DFT results

- Rb2PbO3 (space group Pnma): HSE06 calculated Eg (direct) 2.74 eV
- La3BiO6 (space group P21/c): HSE06 calculated Eg (direct) 4.20 eV, calculated energy gap including spin-orbit interaction 4.14 eV
- Rb2AgAs (space group Cmcm): r2SCAN+rVV10 calculated Eg (direct) 1.43 eV
- Mg5VO6 (space group C2/m): HSE06 calculated Eg (direct) 3.43 eV
- Pb7SeCl12 (space group R-3): HSE06 calculated Eg (direct) 3.36 eV, calculated energy gap including spin-orbit interaction 2.82 eV
- KGaSb4 (space group Pnma): HSE06 calculated Eg (direct) 0.80 eV, calculated energy gap including spin-orbit interaction 0.70 eV
- Mg2InTaO6 (space group R3): HSE06 calculated Eg (direct) 5.64 eV, calculated energy gap including spin-orbit interaction 5.49 eV
- Sr2SnO4 (space group Cmce): HSE06 calculated Eg (direct) 4.72 eV; vs experimental value: optical gap 4.6 eV (roughly, at an unstated temperature, by optical absorption)